formula; symmetry; system; method; theoretical smallest direct gap [eV]; measured
NaAgAl2S4; I-4; -; HSE06; 3.821; -
ordered Mg0.375Zn0.625O; P3m1; -; GW (G0W0@HSE06); 3.832; -
ordered Mg0.5Zn0.5O; P4/nmm; -; revPBE0; 5.512; Mg0.5Zn0.5O (alloy, P63mc): band gap 4.5 eV (film)
cubic calcium metagermanate perovskite; Pm-3m; -; LDA; 1.732; -
ordered PbSe0.75S0.25; Cm; -; HSE06; 1.597; -
KRb2TeF; P4/mmm; -; HSE06; 3.082; -
Ag2ZnSiTe4; I-4; -; r²SCAN; 1.078; -
SnSi5; I-4m2; -; QSGW; 0.992; -
LiTlZrF6; P312; (0001) in-plane biaxial strain of +3%; PBEsol0; 7.739; -
ordered Sc0.5Al0.5N; Pmmn; ε_[100] = +1.5%, uniaxial; HSE06; 2.042; -
CaN6; Fddd; -; r²SCAN; 3.902; -
yttrium orthovanadate (YVO4); P4/nbm; -; HSE06; 3.731; YVO4 (zircon, I41/amd): band gap 3.8 eV (single crystal, optical absorption and reflectance)
strontium carbonate (SrCO3); C2/m; -; HISS+SOC; 7.221; -
RbLiCd3O4; Cm; -; GW (G0W0@HSE06); 2.336; -
Al4S4TeSe; Cm; -; HSE06+D3(BJ); 1.768; -
beryllium sulphide (BeS); P4_2/mnm; (001) in-plane biaxial strain of +1.5%; B3PW91; 5.473; -
SnHgSeTe; P6_3mc; -; HSE06; 0.781; -
ordered In0.5Al0.5Sb; R3m; +1.6% [11-20] uniaxial strain, lateral dimensions fixed; r²SCAN; 0.648; -
ordered Mg0.5Cd0.5Te; P-4m2; -; evGW0@r2SCAN; 2.798; -
GaBP2; P3m1; -; SCAN; 0.853; -
ordered ZnS0.5Se0.5; P-4m2; (001) in-plane biaxial strain of +0.8%; HSE06; 2.787; -
HgZnSeTe; R3m; -; B3LYP+SOC; 0.423; -
ordered Ga0.8Al0.2P; I-4; keeping the Ga4AlAs5 lattice; PBEsol; 1.136; -
Li2PbGeS4; I-42m; -; DSH; 3.370; -